Computed values

SrBi in Fm-3m was studied in DFT (r2SCAN) (remark: the magnetic order is undecided), where its largest atom-resolved magnetic moment equals 0.27 Bohr magnetons, its magnetization equals 0.07 T, its magnitude of the spin polarization at the Fermi level equals 49 % and its energy by which FM order is favored over the best competing order equals -2.7 meV per magnetic atom.

Within DFT (r2SCAN), Zr2TiVSb2 in P-4m2 (remark: the magnetic order is undecided) is found to have a largest atom-resolved magnetic moment of 1.04 Bohr magnetons, a magnetization of 0.03 T and a magnitude of the spin polarization at the Fermi level of 11 %.

SrCoGe in P4/nmm was studied in r2SCAN+rVV10, where its largest atom-resolved magnetic moment equals 1.38 Bohr magnetons, its magnetization equals 0.00 T, its magnitude of the spin polarization at the Fermi level equals 0.0 % and its energy by which FM order is favored over the best competing order equals -29 meV per magnetic atom.

Within r2SCAN+U, CoCrF6 in P-1 is found to have a largest atom-resolved magnetic moment of 3.14 Bohr magnetons, a magnetization of 0.13 T and an energy by which FM order is favored over the best competing order of -72 meV per magnetic atom.

Cs2MoBr6 in I4/mmm was studied in r2SCAN+rVV10, where its largest atom-resolved magnetic moment equals 1.47 Bohr magnetons, its magnetization equals 0.00 T and its energy by which FM order is favored over the best competing order equals -6 meV per magnetic atom.

Mn3As2 in P21/m was studied in r2SCAN+rVV10, where its largest atom-resolved magnetic moment equals 4.00 Bohr magnetons, its magnetization equals 0.00 T and its energy by which FM order is favored over the best competing order equals -398 meV per magnetic atom. In the lab, Mn3As2 (C2/m) shows an ordered moment of 4.48 μB (for Mn, give or take 0.13, the largest of four Mn sites, at 3 K, by neutron diffraction, on a powder) and a saturation moment per atom of 0.1938 μB (magnetometry).

Ni3AgN in Pm-3m was studied in DFT (r2SCAN), where its largest atom-resolved magnetic moment equals 0.37 Bohr magnetons, its magnetization equals 0.26 T, its magnitude of the spin polarization at the Fermi level equals 54 % and its energy by which FM order is favored over the best competing order equals 13 meV per magnetic atom.

Within DFT (r2SCAN), LiMnN2 in P63/mmc is found to have a largest atom-resolved magnetic moment of 0.93 Bohr magnetons, a magnetization of 0.00 T and an energy by which FM order is favored over the best competing order of -30 meV per magnetic atom.

TiIn7 in Amm2 was studied in DFT (r2SCAN), where its largest atom-resolved magnetic moment equals 1.15 Bohr magnetons, its magnetization equals 0.08 T, its magnitude of the spin polarization at the Fermi level equals 1 % and its energy by which FM order is favored over the best competing order equals 27.2 meV per magnetic atom.

KCuTiTe3 in Cmcm was studied in r2SCAN+rVV10, where its largest atom-resolved magnetic moment equals 0.21 Bohr magnetons, its magnetization equals 0.00 T, its magnitude of the spin polarization at the Fermi level equals 0.0 % and its energy by which FM order is favored over the best competing order equals -4 meV per magnetic atom.

Within r2SCAN+rVV10, LuTe in P-6m2 (remark: the magnetic order is undecided) is found to have a largest atom-resolved magnetic moment of 0.28 Bohr magnetons, a magnetization of 0.17 T, a magnitude of the spin polarization at the Fermi level of 31 % and an energy by which FM order is favored over the best competing order of 0.0 meV per magnetic atom.

Within DFT (r2SCAN), cubic BaMoO3 is found to have a largest atom-resolved magnetic moment of 0.82 Bohr magnetons, a magnetization of 0.00 T, a magnitude of the spin polarization at the Fermi level of 0.0 % and an energy by which FM order is favored over the best competing order of -111.8 meV per magnetic atom.

Within r2SCAN+rVV10, La2Th3Si3C in P63/mcm (remark: the magnetic order is undecided) is found to have a largest atom-resolved magnetic moment of 0.05 Bohr magnetons, a magnetization of 0.03 T and a magnitude of the spin polarization at the Fermi level of 2 %.

ZrNb2AsTe3 in P21/m was studied in r2SCAN+rVV10 (remark: the magnetic order is undecided), where its largest atom-resolved magnetic moment equals 0.15 Bohr magnetons, its magnetization equals 0.04 T, its magnitude of the spin polarization at the Fermi level equals 21 % and its energy by which FM order is favored over the best competing order equals 3 meV per magnetic atom.

KMnTe2 in I-4m2 was studied in DFT (r2SCAN), where its largest atom-resolved magnetic moment equals 4.15 Bohr magnetons, its magnetization equals 0.35 T, its magnitude of the spin polarization at the Fermi level equals 100 % and its energy by which FM order is favored over the best competing order equals 33 meV per magnetic atom.

RaBaH3 in P21/m was studied in DFT (r2SCAN), where its largest atom-resolved magnetic moment equals 0.05 Bohr magnetons, its magnetization equals 0.09 T, its magnitude of the spin polarization at the Fermi level equals 10 % and its energy by which FM order is favored over the best competing order equals 27.4 meV per magnetic atom.

Ti3PdO in Pm-3m was studied in r2SCAN+rVV10, where its largest atom-resolved magnetic moment equals 0.21 Bohr magnetons, its magnetization equals 0.17 T, its magnitude of the spin polarization at the Fermi level equals 52 % and its energy by which FM order is favored over the best competing order equals 10 meV per magnetic atom.

ZrV2H3 in R-3 was studied in DFT (r2SCAN) (remark: the magnetic order is undecided), where its largest atom-resolved magnetic moment equals 0.46 Bohr magnetons, its magnetization equals 0.00 T, its magnitude of the spin polarization at the Fermi level equals 0.0 % and its energy by which FM order is favored over the best competing order equals -3 meV per magnetic atom.

CaMn2N2 in P-3m1 was studied in r2SCAN+rVV10, where its largest atom-resolved magnetic moment equals 3.42 Bohr magnetons and its magnetization equals 0.00 T.

Within r2SCAN+rVV10, MoOClF in Immm is found to have a largest atom-resolved magnetic moment of 0.25 Bohr magnetons, a magnetization of 0.00 T, a magnitude of the spin polarization at the Fermi level of 0.0 % and an energy by which FM order is favored over the best competing order of -2 meV per magnetic atom.

Cs2PbVBr6 in Fm-3m was studied in r2SCAN+U+rVV10, where its largest atom-resolved magnetic moment equals 2.58 Bohr magnetons, its magnetization equals 0.00 T and its energy by which FM order is favored over the best competing order equals -1.5 meV per magnetic atom.

Within DFT (r2SCAN), CaY3Co2 in P3m1 is found to have a largest atom-resolved magnetic moment of 1.56 Bohr magnetons, a magnetization of 0.00 T, a magnitude of the spin polarization at the Fermi level of 0.0 % and an energy by which FM order is favored over the best competing order of -10 meV per magnetic atom.

ScNi4SnH in F-43m was studied in DFT (r2SCAN) (remark: the magnetic order is undecided), where its largest atom-resolved magnetic moment equals 0.12 Bohr magnetons, its magnetization equals 0.05 T, its magnitude of the spin polarization at the Fermi level equals 12 % and its energy by which FM order is favored over the best competing order equals 1.8 meV per magnetic atom.

Within DFT (r2SCAN), SrPaPd2P2 in P-3m1 (remark: the magnetic order is undecided) is found to have a largest atom-resolved magnetic moment of 0.61 Bohr magnetons, a magnetization of 0.00 T, a magnitude of the spin polarization at the Fermi level of 0.0 % and an energy by which FM order is favored over the best competing order of -3.7 meV per magnetic atom.

Within DFT (r2SCAN), HfTiSn in P63/mmc is found to have a largest atom-resolved magnetic moment of 0.58 Bohr magnetons, a magnetization of 0.00 T, a magnitude of the spin polarization at the Fermi level of 0.0 % and an energy by which FM order is favored over the best competing order of -30 meV per magnetic atom.

YZrBi in I4/mmm was studied in r2SCAN+rVV10 (remark: the magnetic order is undecided), where its largest atom-resolved magnetic moment equals 0.13 Bohr magnetons and its magnitude of the spin polarization at the Fermi level equals 26 %.

MgMnGe in P4/nmm was studied in r2SCAN+rVV10, where its largest atom-resolved magnetic moment equals 3.55 Bohr magnetons, its magnetization equals 0.00 T, its magnitude of the spin polarization at the Fermi level equals 0.0 % and its energy by which FM order is favored over the best competing order equals -149 meV per magnetic atom. Experimentally, MgMnGe (P4/nmm) has an ordered moment of 3.3 μB (powder, for Mn, 2 K, neutron diffraction).

Within DFT (r2SCAN), MoPt in P4/mmm is found to have a largest atom-resolved magnetic moment of 0.57 Bohr magnetons, a magnetization of 0.00 T, a magnitude of the spin polarization at the Fermi level of 0.0 % and an energy by which FM order is favored over the best competing order of -10 meV per magnetic atom.

Within r2SCAN+U, LiNbO3-type FeInO3 is found to have a largest atom-resolved magnetic moment of 3.93 Bohr magnetons, a magnetization of 0.00 T and an energy by which FM order is favored over the best competing order of -162 meV per magnetic atom.

Sc2B in R-3m was studied in DFT (r2SCAN) (remark: the magnetic order is undecided), where its largest atom-resolved magnetic moment equals 0.44 Bohr magnetons, its magnetization equals 0.12 T, its magnitude of the spin polarization at the Fermi level equals 12 % and its energy by which FM order is favored over the best competing order equals 3 meV per magnetic atom.

Li7Si2 in Fm-3m was studied in DFT (r2SCAN), where its largest atom-resolved magnetic moment equals 0.07 Bohr magnetons, its magnetization equals 0.07 T, its magnitude of the spin polarization at the Fermi level equals 9 % and its energy by which FM order is favored over the best competing order equals 6.2 meV per magnetic atom.

Within DFT-PBEsol, Sc2HgC in R-3m is found to have a largest atom-resolved magnetic moment of 0.03 Bohr magnetons, a magnetization of 0.03 T and a magnitude of the spin polarization at the Fermi level of 20 %.